r2SCAN gives Fe3Ni17Ge4 (space group P-62m) a B0 of 203 GPa. LDA predicts that VPd2Au (space group I4/mmm) has an average volume per atom of 14.3 Å3/atom. r2SCAN predicts that rhombohedral Be3N2 (space group R-3m) has an average volume per atom of 8.0 Å3/atom. Experiment gives Be3N2 (Ia-3) a volume of 6.75 Å³/atom (diffraction). r2SCAN gives rhombohedral RuFeNiMgO6 (space group R3) a shear elastic modulus of 87 GPa and a Young modulus of 226 GPa. r2SCAN predicts that cubic AlFe4GeO8 (space group P2_13) has a total magnetic moment per atom of 1.21 μB/atom. HSE06 gives trigonal Tc3La2O9 (space group P-3c1) a theoretical bandgap energy of 2.74 eV. r2SCAN+rVV10 gives cubic SrF2 (space group Fm-3m) a total magnetic moment per atom of 0.00 μB/atom. r2SCAN gives rhombohedral TiKTe2 (space group R-3m) (remark: the magnetic order is undecided) a maximum local magnetic moment of 0.96 μB, a magnetization of 0.00 T, a Fermi-level spin polarization magnitude of 0.00 % and a ferromagnetic stabilization energy relative to the lowest competing magnetic order of 0.0 meV per magnetic atom.